Formula & Space group & System & Method & V/N [Å³/atom] & experiment \\
\hline
AcNaS$_{2}$ & #166 & non-spin-polarized & r2SCAN & 28.1 & - \\
O$_{8}$RbSbW$_{2}$ & #13 & - & r²SCAN+rVV10 & 15.9 & - \\
rock-salt zirconium monoboride & #225 & - & r²SCAN+rVV10 & 14.8 & - \\
LuSiZn & #187 & - & r²SCAN+rVV10 & 18.2 & - \\
MgMn2B4 & Immm & - & r2SCAN & 8.9 & - \\
ClI$_{3}$OSr$_{3}$ & #2 & - & r²SCAN+rVV10 & 33.7 & - \\
CaN$_{2}$Ta & #166 & - & r2SCAN & 12.0 & - \\
InPd$_{4}$Tb$_{3}$ & #229 & - & r2SCAN & 20.4 & - \\
Cl$_{6}$Dy$_{4}$O$_{3}$ & #162 & - & r²SCAN+rVV10 & 21.9 & - \\
H$_{6}$LiMnSr$_{2}$ & #225 & - & r²SCANh & 10.4 & - \\
LiTe$_{3}$ & #139 & - & r²SCAN+rVV10 & 29.2 & LiTe3 (P-3c1): volume 29.25 Å³/atom (diffraction) \\
GaPSeS3 & P21/c & - & r²SCAN+rVV10 & 24.0 & - \\